First-principles data

Within PBEsol, Rb2LiAuH6 (I4/mmm, No. 139) is found to have a lattice constant a of 5.617 Å, a lattice constant c of 9.685 Å, a density of 4.140 g/cm³ and a mean distance to the nearest neighbour of 1.934 Å.

WO3 (tungstic oxide) (P-421m, No. 113) (+0.5% biaxial strain in the (110) plane) was studied in r²SCAN, where its volume equals 14.1 Å³/atom. In the lab, unstrained WO3 (P21/c) shows a volume of 13.24 Å³/atom (diffraction).

Within PBEsol, ordered LaZn1.5Hg2.5 (C2, No. 5) is found to have a calculated band gap of 0.00 eV.

Sr3Ga2O6 (I4/mmm, No. 139) was studied in MACE-MPA-0 (machine-learned potential) (remark: without LO-TO splitting), where its highest zone-center phonon frequency equals 607 cm-1.

Within rev-vdW-DF2, RuCl2F6 (R-3, No. 148) (remark: doubtful: the average over energy may be far from the value at the Fermi level itself, and can even change the other way) is found to have a density of states within about 0.2 eV of the Fermi level of 0.755 states/eV per atom.

Within PET-OMat-S (machine-learned potential), Mg3Hg5S7Se (P3m1) is found to have an elastic constant C44 of 15.45 GPa, a Poisson's ratio (Hill average) of 0.347, a longitudinal speed of sound in a polycrystal of 3.627 km/s, a transverse speed of sound in a polycrystal of 1.755 km/s and an elastic Debye temperature of 198.4 K.

h-BN (P63/mmc) (-3.6% uniaxial strain along [1-100], other dimensions held) was studied in GFN1-xTB (tight binding), where its mean electron effective mass equals 0.70 m_e.

Within PBEsol, BaSrLaTaO6 (Cm, No. 8) (+3% uniaxial strain along [001], other dimensions held) is found to have a calculated band gap of 3.58 eV.